{"compound": "BeAgKBr₄", "space_group": "No. 11", "method": "HSE06", "computed energy band gap [eV]": 4.41}
{"compound": "Nd2B6O10(OH)4·H2O", "space_group": "C2/c", "lab value": "volume = 9.48 Å³/atom (293 K, diffraction)", "method": "r2SCAN+rVV10", "mean atomic volume [Å³ per atom]": 9.3}
{"compound": "potassium tetrafluorocuprate(II)", "space_group": "No. 139", "method": "r2SCAN+U", "magnitude of the Cu quadrupole coupling constant [MHz]": 152, "maximum copper nuclear quadrupole resonance (NQR) frequency [MHz]": 75.9}
{"compound": "V₃O₈H", "space_group": "No. 11", "method": "r2SCAN+rVV10", "V 3d PDOS per atom integrated over occupied states": 2.9, "occupied V 3d band centre relative to the VBM [eV]": -3.15, "O 2p PDOS per atom integrated over occupied states": 4.7, "occupied O 2p band centre relative to the VBM [eV]": -2.39, "H 1s PDOS per atom integrated over occupied states": 0.3, "occupied H 1s band centre relative to the VBM [eV]": -6.33}
{"compound": "CsCe₂P₃O₁₂", "space_group": "No. 167", "method": "r2SCAN", "average net Bader charge per Cs atom [e]": 0.92, "average net Bader charge per Ce atom [e]": 2.57, "average net Bader charge per P atom [e]": 3.89, "average net Bader charge per O atom [e]": -1.48}
{"compound": "Pb₃P₄O₁₃", "space_group": "No. 2", "method": "r2SCAN", "mean Pb Bader volume [Å³]": 21.5, "mean P Bader volume [Å³]": 2.8, "mean O Bader volume [Å³]": 15.5}
{"compound": "Zr₇MgH₁₆", "space_group": "No. 225", "method": "HSE06", "computed energy band gap [eV]": 0.00}
{"compound": "RbNa2Hg2Br7", "space_group": "Imm2", "method": "r2SCAN+rVV10", "distance between the nearest mercury and bromine atoms [Å]": 2.65, "distance between the nearest sodium and bromine atoms [Å]": 2.87, "distance between the nearest rubidium and bromine atoms [Å]": 3.66}
{"compound": "Au₃AgMg₂Y₃", "space_group": "No. 38", "method": "r2SCAN", "total DOS at the Fermi energy calculated with SOC [per eV per atom]": 0.72}
{"compound": "RhPdSr₂O₆", "space_group": "No. 12", "method": "r2SCAN", "bulk elastic modulus [GPa]": 162}
{"compound": "GdTl₂NaF₆", "space_group": "No. 87", "method": "r2SCAN", "principal EFG component Vzz at the Gd site [×10²¹ V/m²]": 0.32, "ηQ(Gd)": 0.00, "magnitude of the Gd quadrupole coupling constant [MHz]": 9.73, "maximum gadolinium nuclear quadrupole resonance (NQR) frequency [MHz]": 4.87}
{"compound": "Cs₂MgSe₂O₆", "space_group": "No. 166", "method": "r2SCAN", "distance between the nearest selenium and oxygen atoms [Å]": 1.71, "distance between the nearest magnesium and oxygen atoms [Å]": 2.17, "distance between the nearest cesium and oxygen atoms [Å]": 3.18}